Simulation summary

Formula & Space group & Case & Functional & Result & experiment \\
\hline
Nb2MoPt & P4/mmm, no. 123 & - & DFT-r2SCAN & electronic DOS in a window of about ±0.2 eV centered on the Fermi energy 0.870 states/eV per atom; avg. Fermi velocity vF 4.100 10⁵ m/s & - \\
BaP2O4H4 & Ccce, no. 68 & +0.5% strain applied along the [001] axis & r2SCAN+D3(BJ) & a-axis lattice constant 6.251 angstrom; lattice constant b 14.86 angstrom; c-axis lattice parameter 6.148 angstrom; mass per unit volume 3.109 g/cc; mean distance to the closest neighbouring atom 1.567 angstrom; shortest bond length from P to its first coordination sphere 1.403 angstrom & BaP2O4H4 (Ccce): a = 6.239, b = 15.584, c = 6.173 Å (296 K, diffraction, on the paper's own axes); unstrained BaP2O4H4 (phase not stated): density = 2.9 g/cm³ (powder) \\
Hf5IrIn4 & P4/mmm, no. 123 & - & DFT-r2SCAN & V/N 20.5 A^3/atom & - \\
Zr3Bi2Sb & Cmcm, no. 63 & - & DFT-r2SCAN & bulk modulus K 93 GPa & - \\